orthorhombic CrVO4 in Cmcm by SevenNet-0 (machine-learned potential) -> volume 12 Å³ per atom [measured: volume 11.38 Å³/atom (diffraction)]
Hf$_{4}$Sn$_{2}$SiGeO$_{16}$ in Pmmm, -1% strain applied along the [010] axis by PBE -> volume 12 Å³ per atom
ordered WS$_{0.5}$Se$_{1.5}$ in P3m1, +0.75% strain applied along the [1$\bar{1}$00] axis by PET-MAD-S 1.6+D3(BJ) (machine-learned potential) -> volume 20 Å³ per atom
CaZn$_{2}$Sb$_{2}$ in P$\bar{3}$m1 by PBE -> volume 26 Å³ per atom [measured: volume 25.50 Å³/atom (diffraction)]
MgPd$_{6}$Au in P4/mmm, +1.5% isotropic strain within the (110) plane by EAM (force field) -> volume 16 Å³ per atom
Ti2W2CN in I-4m2 by LDA -> volume 12 Å³ per atom
ordered Ga$_{0.5}$Al$_{0.5}$P in P$\bar{4}$m2, +1.2% isotropic strain within the (110) plane by PW91 -> volume 21 Å³ per atom
GaGe$_{2}$SbTe$_{5}$ in P3m1, +1.5% isotropic strain within the (0001) plane by rVV10 -> volume 30 Å³ per atom
ordered W$_{0.5}$Mo$_{0.5}$N in P6$_{3}$/mmc by LDA -> volume 10 Å³ per atom
InGaAl₂O₆ in P-3m1, No. 164 by PBEsol -> volume 10 Å³ per atom
Ag$_{3}$In$_{4}$Sn in Pm, +1% strain applied along the [001] axis by PBEsol -> volume 22 Å³ per atom
Sc4GaN5 in R-3m by PBEsol -> volume 11 Å³ per atom
BaPbZr$_{2}$O$_{6}$ in I$\bar{4}$2m by r2SCAN -> volume 14 Å³ per atom
In in R$\bar{3}$m by PET-OMat-S (machine-learned potential) -> volume 28 Å³ per atom [measured: In (I4/mmm): volume 25.49 Å³/atom (diffraction)]
ordered Ge$_{0.25}$Si$_{0.75}$ in Fmm2 by SevenNet-l3i5 (machine-learned potential) -> volume 22 Å³ per atom
Ru$_{4}$RhCo$_{3}$ in Pmm2, +2% isotropic strain within the (001) plane by PBEsol -> volume 13 Å³ per atom
Na$_{2}$CoSnO$_{4}$ in C2/m, +1% isotropic strain within the (001) plane by PET-OMat-S (machine-learned potential) -> volume 12 Å³ per atom
ordered TiSi$_{0.5}$Ge$_{0.5}$ in Pmmm, +1% isotropic strain within the (001) plane by PBE -> volume 15 Å³ per atom
CdMgGa$_{4}$O$_{8}$ in F$\bar{4}$3m, +2% isotropic strain within the (001) plane by SevenNet-0 (machine-learned potential) -> volume 12 Å³ per atom
HfGeO4 in I41/a by revPBE -> volume 11 Å³ per atom [measured: volume 10.34 Å³/atom (diffraction)]
InAlPAs in Pmm2, +2% strain applied along the [100] axis by PET-MAD-S 1.6 (machine-learned potential) -> volume 24 Å³ per atom
Li$_{2}$AuSn in F$\bar{4}$3m, at p = 5 GPa by r2SCAN -> volume 16 Å³ per atom [measured: Li2AuSn (F-43m) at ambient pressure: volume 16.68 Å³/atom (diffraction)]
RbAlO$_{2}$ in Fd$\bar{3}$m by PET-OMAD-S (machine-learned potential) -> volume 16 Å³ per atom [measured: volume 15.47 Å³/atom (diffraction)]
Al$_{3}$B$_{2}$As$_{5}$ in R3m by PBEsol -> volume 19 Å³ per atom